{"compound": "willemite-II trisilicon tetranitride", "system": "ε = +2.4% along [001], all other strain components zero", "method": "HSE06@PBE", "calculated band gap [eV]": 5.40, "measured": "unstrained Si3N4 (amorphous): band gap = 5.0 eV (298 K)"}
{"compound": "monoclinic MgZn3O4", "space_group": "Pm, monoclinic", "method": "PET-MAD-S 1.6 (machine-learned potential)", "volume per atom [A^3/atom]": 11.8}
{"compound": "rhombohedral Mn2Co4SnSb", "space_group": "R-3m, rhombohedral", "method": "LDA", "magnetization M [Bohr magnetons per atom]": 1.35, "measured": "Co2MnSn0.5Sb0.5 (alloy, Fm-3m): saturation moment per atom = 1.315 μB (5 K, SQUID)"}
{"compound": "cubic NiCo2Si", "space_group": "Fm-3m, cubic", "method": "PBEsol", "magnetization M [Bohr magnetons per atom]": 0.47}